Simulation summary

formula  symmetry  system  lab value  method  remark  result
ordered PdNiSi0.75Ge0.25  I4mm  -  -  r2SCAN  without LO-TO splitting  top optical phonon 421 cm-1
K2SnF6  P-31m  -  -  HSE12s  -  computed band gap 8.4 eV
Fe3Cu  Cmcm  -  -  r2SCAN+rVV10  -  net moment 2.1 μB/atom
In2Si2O7  P2_1/m  -0.75% uniaxial strain along [100]  -  r2SCAN  -  energy relative to the unstrained cell 0.338 meV/atom; uniaxial stress, positive in tension -1.085 GPa
C4H7BrINTe2  Cc  -  -  LDA  -  hole mass (harmonic mean over directions) 2.283 m_e
Y3As2Bi  P-3m1  P-3m1 order with 17% unlike pairs  -  r2SCAN  -  density of states within about 0.4 eV of the Fermi level 0.137 states/eV per atom; energy relative to the P-3m1 order with 33% unlike pairs -1.610 meV/atom
GaScAl2N4  I-4m2  -  -  PBEsol  -  hole mass (harmonic mean over directions) 0.431 m_e
Au3Rb2CsSb2  R-3m  on the lattice of CsK2Au3Sb2  -  PBEsol  -  median energy of the optical transitions 2.587 eV
Sn2LaCsO6  P4/mmm  -1.5% uniaxial strain along [001], other dimensions held  -  BLYP  -  computed smallest direct gap 1.271 eV
Ti8Ge  I4/mmm  -  -  GFN1-xTB (tight binding)  -  volume 17 Å³/atom
ordered Zn0.6Hg0.4S0.8Te0.2  Imm2  +0.8% biaxial strain in the (001) plane  -  optB88-vdW  -  density of states within about 0.2 eV of the Fermi level 0.029 states/eV per atom
Sc2BaTe4O12  P-1  -  -  HSEsol  -  computed smallest direct gap 4.886 eV
VNi6Si  P4/mmm  -  -  optB88-vdW  -  computed band gap 0.0 eV
MoSe2  C2/m  at 0.5 GPa  -  r2SCAN+rVV10  -  volume 21 Å³/atom
Al6NPAs4  Pm  -  -  r2SCAN  -  volume 20 Å³/atom
Ga2Te3  Imm2  -  Ga2Te3 (F-43m): band gap = 1.08 eV (optical absorption edge)  CAM-B3LYP  doubtful  computed band gap 3.5 eV
TiSb3P  Pm  +3% uniaxial strain along [010], other dimensions held  -  HSE06  -  computed band gap 0.0 eV
Cs3RbOI2  Immm  +2% biaxial strain in the (001) plane, other dimensions held  -  PBE0  -  computed smallest direct gap 2.730 eV
RuSe2  P-3m1  -  RuSe2 (Pa-3): band gap = 0.9 eV  HSE06  -  computed band gap 0.0 eV
WS3  Pm-3m  +0.5% uniaxial strain along [111]  -  HSE06  -  computed band gap 0.0 eV
Al4Ga2As5P  P3m1  -  -  LC-ωPBE  -  volume 22 Å³/atom
Ru3WNbV  P4mm  -  -  r2SCAN  -  energy of formation -0.1 eV/atom
PtHf3  Cmcm  -  -  PET-OMat-S (machine-learned potential)  -  energy of formation -0.6 eV/atom
SrVI4  P2/m  -  -  r2SCAN+D3(BJ)  -  net moment 0.5 μB/atom